Formula, Space group, System, Method, Remark, Result, experiment
MnSnSe4, #12, "2D form, 1L", r²SCAN, -, maximum site-projected spin moment 3.379 Bohr magnetons, -
ScIn2Al2N5, #8, -, r²SCAN, doubtful, orientationally averaged effective hole mass (harmonic average) 1.444 m_e, -
Ni2Si3, P63/mmc, -, rSCAN, -, DOS within ~0.4 eV of EF 0.272 states/eV per atom, -
Ra2LaOsO6, #225, "neutral copper interstitial (Cu_i), periodic cell with 30 atoms", HISS, not the ground state, calculated energy gap between occupied and unoccupied states 0.000 eV; net spin magnetization integrated over the cell 8 Bohr magnetons; maximum site-projected spin moment 1.729 Bohr magnetons, -
Cd3HgS3Se, #8, "(010) facet, 6.3 Å thin film", GGA-PBEsol, -, surface energy per unit area 0.34 J m⁻², -
Cu4Ag2PdIn3Sn2, Pm, -, r²SCAN, -, calculated density 8.250 g/cm3; average nearest-neighbor distance 2.588 Å; lattice constant a 7.587 Å; b 4.389 Å; lattice constant c 14.21 Å; conventional-cell β 99.72 deg, -
HfTiMoPd, #99, -, r²SCAN, -, ΔEf -0.45 eV per atom, -
Cu2AlTeSe2, #36, "(110) facet, 11.9 Å thin film", HISS, -, workfunction 5.89 eV, -
HoPd2Si2, I4/mmm, -, HSE12, -, net magnetization 0.81 Bohr magnetons per atom, -
Sc2CuGa2, #127, -, HSE, -, DOS within ~0.4 eV of EF 0.494 states/eV per atom, -
fct CoPt, -, -, WC, -, net magnetization 1.11 Bohr magnetons per atom, net moment = 1.2 μB/atom
WAlO4, #12, "niobium dopant on an aluminum site (NbAl), 1-in-8 replacement", rev-vdW-DF2, "doubtful: the cells may differ in a second way, such as a distortion that only some of them made, so their differences needn't come from the stated change", calculated max. energy gap near EF 0.968 eV; calculated energy gap between occupied and unoccupied states 0.000 eV, -
Mg3Hf3Zr, #176, "(0001) facet, 12.3 Å thin film", N12, -, workfunction 3.83 eV, -
Mg3CuO4, #221, -, WC, -, DOS within ~0.4 eV of EF 0.168 states/eV per atom, -
MgHg4STe4, #44, "neutral sulfur-on-tellurium antisite defect (STe) (site 1 of 4), 50-atom simulation cell, with respect to the elemental phases", r2SCAN+D4, -, E_f -0.04 eV, -
LuGe, P21/m, -, GGA-PBEsol, -, DOS within ~0.4 eV of EF 0.439 states/eV per atom; G_Hill 60.42 GPa; Hill-averaged Young's modulus 148.9 GPa; Poisson's ratio from the Hill-averaged bulk and shear moduli 0.232; longitudinal sound velocity vl (polycrystalline) 4.146 km/s; polycrystalline transverse sound velocity 2.450 km/s, -